{"formula": "Zn3BeS4", "sg": "R3m", "xc": "r2SCAN meta-GGA", "density [g/cm³]": 3.78, "energy above competing phases [meV/atom]": 37, "cohesive energy [eV/atom]": 3.51}
{"formula": "monoclinic MnGa4O8 (20-1) surface", "sg": "C2/m", "xc": "r2SCAN meta-GGA", "ionization potential [eV]": 8.21}
{"formula": "rhombohedral NiSnO3", "sg": "R-3", "xc": "r2SCAN meta-GGA", "volume [Å³ per atom]": 11.1}
{"formula": "orthorhombic La2ZrO5", "sg": "Pnma", "xc": "HSE06 hybrid DFT", "energy of formation [eV per atom]": -3.59}
{"formula": "tetragonal Li2CdGeTe4", "sg": "I-42m", "xc": "HSE06 hybrid DFT", "volume [Å³ per atom]": 31.1}
{"formula": "tetragonal Cu6TaNbTe8", "sg": "P-4m2", "xc": "r2SCAN+rVV10", "density [g/cm³]": 6.77, "energy above competing phases [meV/atom]": 0, "cohesive energy [eV/atom]": 4.06}
{"formula": "half-Heusler FeTiTe", "xc": "r2SCAN, quasi-harmonic to first order", "mean linear thermal expansion at 300 K by r2SCAN [10⁻⁶/K]": 8.2, "mean linear thermal expansion from 300 to 1000 K by r2SCAN [10⁻⁶/K]": 8.7, "mean Grüneisen parameter at 300 K by r2SCAN": 1.68, "thermal pressure coefficient at 300 K by r2SCAN [MPa/K]": 3.78}
{"formula": "rhombohedral HgGe2Sb2", "sg": "R-3m", "xc": "r2SCAN+rVV10", "density [g/cm³]": 7.82, "energy above competing phases [meV/atom]": 156, "cohesive energy [eV/atom]": 2.74, "states at Fermi level [per eV per atom]": 0.35}
{"formula": "Pt2CuAl", "sg": "P4/mmm", "xc": "r2SCAN meta-GGA", "density [g/cm³]": 14.53, "energy above competing phases [meV/atom]": 13, "cohesive energy [eV/atom]": 5.45, "states at Fermi level [per eV per atom]": 0.19}
{"formula": "rutile GeO2", "sg": "P42/mnm", "xc": "r2SCAN meta-GGA", "volume [Å³ per atom]": 9.3, "measured": "volume 9.23 Å³/atom (diffraction)"}
{"formula": "rhombohedral SrUO4", "xc": "HSE06 hybrid DFT", "calculated least direct gap [eV]": 4.00, "density [g/cm³]": 7.97, "energy above competing phases [meV/atom]": 26}
{"formula": "orthorhombic Hg2ZnTe2S (100) surface", "sg": "Cmc21", "xc": "r2SCAN+rVV10", "ionization potential [eV]": 5.50}
{"formula": "monoclinic Cu4AuAl", "sg": "C2/m", "xc": "r2SCAN meta-GGA", "resistivity at 300 K [μΩ cm]": 4.8}
{"formula": "tetragonal CuIn5Te8", "sg": "P-42m", "xc": "strained cells' stresses (r2SCAN+rVV10)", "longitudinal modulus, as AMSET was given it [GPa]": 52}
{"formula": "orthorhombic SrCdSnSe4", "sg": "Ama2", "xc": "HSE06 hybrid DFT", "assured density-of-states mass of the holes in HSE06 [mₑ]": 0.97}
{"formula": "Cu2SiTe2Se", "sg": "Cmc21", "xc": "r2SCAN meta-GGA", "density [g/cm³]": 5.62, "energy above competing phases [meV/atom]": 64, "cohesive energy [eV/atom]": 3.41}
{"formula": "HfPd2", "sg": "I4/mmm", "xc": "r2SCAN, for the best-conducting or the mean polarisation", "remark": "above a zero of ε1 at 1.76 eV that is too damped to count", "energy of the lowest plasmon for the best-conducting or the mean polarisation [eV]": 11.04}
{"formula": "MgCdO2", "sg": "Pna21", "case": "temperature: 300", "xc": "Boltzmann equation in r2SCAN", "mean lattice thermal conductivity at 300 K by the Boltzmann equation in r2SCAN [W/(m K)]": 11.25, "lattice thermal conductivity in its worst direction at 300 K by the Boltzmann equation in r2SCAN [W/(m K)]": 10.23, "ratio of the best direction's lattice thermal conductivity to the worst's at 300 K by the Boltzmann equation in r2SCAN": 1.17, "mean width of the phonons, as a share of their frequency, in r2SCAN at 300 K [%]": 1.0, "share of the lattice thermal conductivity that is tunnelling between modes in r2SCAN at 300 K [%]": 1.56}
{"formula": "orthorhombic CuGaSeS", "sg": "I212121", "xc": "r2SCAN meta-GGA", "calculated Kane energy of the transition across the least direct gap [eV]": 1.81}
{"formula": "A-site-ordered perovskite YCu3Mn4O12", "sg": "Im-3", "case": "temperature: 300, mass of: Y, mass: 300.0", "xc": "Boltzmann equation in r2SCAN+U, with Y's mass set to 300", "mean width of the phonons, as a share of their frequency, at 300 K by the Boltzmann equation in r2SCAN+U, with one element's mass changed [%]": 1.70, "share of the lattice thermal conductivity that is tunnelling between modes at 300 K by the Boltzmann equation in r2SCAN+U, with one element's mass changed [%]": 11.00, "share of the heat-carrying phonons' scattering that is by four-phonon collisions at 300 K by the Boltzmann equation in r2SCAN+U, with one element's mass changed [%]": 4.0, "free path beyond which half of the heat is carried at 300 K by the Boltzmann equation in r2SCAN+U, with one element's mass changed [nm]": 19.2}
{"formula": "AlB2-type MgB2", "sg": "P6/mmm", "case": "wavelength: 633, thickness: 10", "xc": "DFT (PBEsol)", "yellowness b*": 13.5, "chroma C*": 14, "share of sunlight that a flat surface absorbs [%]": 28, "transmittance of daylight through a film 10 nm thick [%]": 51, "width of the hyperbolic range of photon energy [eV]": 0.00, "contrast of the reflectance between polarisations at 633 nm [points]": 42}
{"formula": "monoclinic CuCdAlTe3", "sg": "Cm", "xc": "HSE06 hybrid DFT", "lattice thermal conductivity along a at 300 K by the Boltzmann equation in HSE06 [W/(m K)]": 4.80, "lattice thermal conductivity along b at 300 K by the Boltzmann equation in HSE06 [W/(m K)]": 5.87, "lattice thermal conductivity along c at 300 K by the Boltzmann equation in HSE06 [W/(m K)]": 4.90, "free path beyond which half of the heat is carried at 300 K by the Boltzmann equation in HSE06 [nm]": 134.1, "mean lattice thermal conductivity with one isotope of each element at 300 K by the Boltzmann equation in HSE06 [W/(m K)]": 5.27, "share of the heat-carrying phonons' scattering that is by four-phonon collisions at 300 K by the Boltzmann equation in HSE06 [%]": 16.0}
{"formula": "orthorhombic SrY2S4", "sg": "Pnma", "xc": "r2SCAN meta-GGA", "volume [Å³ per atom]": 24.6}
{"formula": "cubic RbMgBO3", "sg": "P213", "xc": "HSE06 hybrid DFT", "net moment [μB per atom]": 0.00}